Simulation summary

Calculations on Mo (Fm-3m) with GGA-PBE yield a volume of 16.1 Å³/atom. In the lab, Mo (Im-3m) shows a volume of 15.59 Å³/atom (diffraction).